Simulation summary

DFT-HSE06 predicts that palladium ditelluride in No. 64 has a theoretical band-gap energy (incl. SOC) of 0.00 eV. In the lab, PdTe2 (P-3m1) shows a band gap of 0 eV (a metal, no gap). DFT-r2SCAN predicts that Ti2Pd2Sn in No. 63 has a DOS at E_F of 0.50 per eV per atom. DFT-HSE06 predicts that CsKPbO3 in No. 15 has a theoretical lowest direct bandgap of 2.86 eV, a theoretical band-gap energy (incl. SOC) of 2.87 eV and a theoretical minimum direct band gap with spin-orbit coupling of 2.87 eV. r2SCAN+rVV10 predicts that C12H18N2O2 in No. 15 has a V_zz(O) of 14.8 ×10²¹ V/m², a η of the EFG at O of 0.60, a modulus of the oxygen nuclear quadrupole coupling e²Qq/h of 9.16 MHz, a highest ν_NQR(O) of 2.59 MHz, a V_zz(N) of -9.27 ×10²¹ V/m² and a η of the EFG at N of 0.03. DFT-r2SCAN gives Ag4In2Ga5 in No. 71 a maximum ρλ over the transport axes of 15.8 ×10⁻¹⁶ Ω m². DFT-r2SCAN predicts that CrRh2Pt3 in No. 70 has an unscreened plasma frequency of 3.71 eV, a square root of the mean-square Fermi velocity of 2.57 ×10⁵ m/s, a bulk resistivity × electron mean free path of 10.1 ×10⁻¹⁶ Ω m², a lowest Drude plasma frequency of 3.09 eV, a Drude plasma energy (maximum over directions) of 4.54 eV and a ρλ product along the best axis of 7.40 ×10⁻¹⁶ Ω m². r2SCAN+rVV10 predicts that CeTbAgS4 in No. 74 (remark: 4f levels left out) has an energy above the convex hull of 71 meV per atom and a crystallographic density D_x of 4.99 g/cc. DFT-r2SCAN gives Cd5GeBr12 in C2/m a r2SCAN E_g w/o SOC of 2.89 eV. DFT-r2SCAN gives Sc2Te in No. 71 a N_3d(E_F) of Sc in states/(eV·Sc atom) of 0.72, a N_5s(E_F) of Te in states/(eV·Te atom) of 0.010 and a N_5p(E_F) of Te in states/(eV·Te atom) of 0.059. DFT-r2SCAN predicts that Pd6AuTe in No. 225 has an unscreened plasma frequency of 3.51 eV, a square root of the mean-square Fermi velocity of 2.90 ×10⁵ m/s and a bulk resistivity × electron mean free path of 13.0 ×10⁻¹⁶ Ω m². DFT-r2SCAN gives ScTiSi2 in Amm2 a V_zz(Sc) of 0.45 ×10²¹ V/m², a η of the EFG at Sc of 0.39, a modulus of the scandium nuclear quadrupole coupling e²Qq/h of 2.41 MHz, a highest ν_NQR(Sc) of 0.508 MHz, a V_zz(Ti) of 0.79 ×10²¹ V/m² and a η of the EFG at Ti of 0.70. DFT-r2SCAN predicts that TiNiZnAl in No. 216 has a shortest Ni–Al bond length of 2.59 Å, a shortest Ti–Ni bond length of 2.59 Å and a shortest Ti–Zn bond length of 2.59 Å. r2SCAN+rVV10 gives CsHgPuTe3 in P21/m a net spin moment of 0.0 μB/atom. r2SCAN+rVV10 gives La5As4Se in No. 71 a reflectance at a wavelength of 450 nm of 30 %, a reflectance at a wavelength of 550 nm of 31 %, a reflectance at a wavelength of 633 nm of 33 % and a reflectance at a wavelength of 650 nm of 33 %. DFT-HSE06 gives ordered Mg0.5Hg0.5Cl2 in No. 12 a theoretical lowest direct bandgap of 3.79 eV, a theoretical band-gap energy (incl. SOC) of 3.66 eV and a theoretical minimum direct band gap with spin-orbit coupling of 3.76 eV. DFT-HSE06 predicts that ZnPaF6 in Fm-3m has a theoretical band gap E_g of 3.5 eV.